Computed values

Crystal	Space group	System	Functional	Remark	Volume [Å³/atom]	lab value
Ti2RuAl3	I-4m2	-1.2% biaxial strain in the (001) plane	PET-OMat-S (machine-learned potential)	-	16	-
ScAlN<sub>2</sub>	P-4m2	-	MACE-MPA-0+D3(BJ) (machine-learned potential)	-	12	-
TaNbO<sub>5</sub>	Pmm2	-	PBEsol+U	-	14	-
Ni<sub>4</sub>GeSi<sub>3</sub>	R3	under uniaxial strain of +1.2% in the [1-100] direction	DFT-PBE	-	12	-
NbMo<sub>2</sub>WS<sub>8</sub>	P-6m2	-	PBE+D3(BJ)	-	18	-
Co4GeSi3	R3	-	MACE-MPA-0+D3(BJ) (machine-learned potential)	-	11	-
Be (beryllium)	P6<sub>3</sub>/mmc	-	DFT-PBE	-	8	volume = 8.11 Å³/atom (diffraction)
chromium aluminium carbide MAX phase	-	-	MACE-MPA-0 (machine-learned potential)	-	11	-
double perovskite caesium silver indium bromide	-	at a pressure of 1.5 GPa	DFT-PBE	-	34	-
Ge<sub>3</sub>Sn<sub>2</sub>C<sub>3</sub>	P3m1	-	rev-vdW-DF2	-	16	-
SiC (carborundum)	Cm	-	MACE-MPA-0 (machine-learned potential)	-	11	SiC (R3m): volume = 10.35 Å³/atom (diffraction)
MgAl<sub>2</sub>CGe	P3m1	at a pressure of 4.5 GPa	DFT-PBEsol	-	15	-
Cu<sub>2</sub>AuSn	Fm-3m	-	DFT-r2SCAN	-	16	-
C15 HfV<sub>2</sub>	-	-	DFT-PBEsol	-	16	volume = 16.80 Å³/atom (diffraction)
Mn2ZnS3	Immm	+3% uniaxial strain along [001]	DFT-PBEsol	not the ground state	16	-
RuCo	Cmmm	-	DFT-PBE	-	13	-
MgZnO<sub>2</sub>	Pmc2<sub>1</sub>	under uniaxial strain of +3% in the [100] direction	DFT-r2SCAN	-	12	-
RuRe4	I4/mmm	at 3 GPa	DFT-PBE	-	15	-
GaAl<sub>5</sub>P<sub>6</sub>	Cm	-	DFT-PBEsol	-	20	-
BeSiAs<sub>2</sub>	R3m	-	DFT-PBE	-	19	-
TiMoN	I-4m2	-	DFT-PBE	-	12	-
TaTiV2O8	Cm	-1% biaxial strain in the (001) plane	CHGNet 0.3.0 (machine-learned potential)	-	13	-
rutile stannic oxide	P4<sub>2</sub>/mnm	under uniaxial strain of +1% in the [001] direction	rigid-ion Morse (force field)	-	12	unstrained SnO2 (P42/mnm): volume = 11.92 Å³/atom (diffraction)
LiGaGe-type lithium zinc antimonide	-	at a pressure of 1.5 GPa	MACE-MPA-0 (machine-learned potential)	-	20	-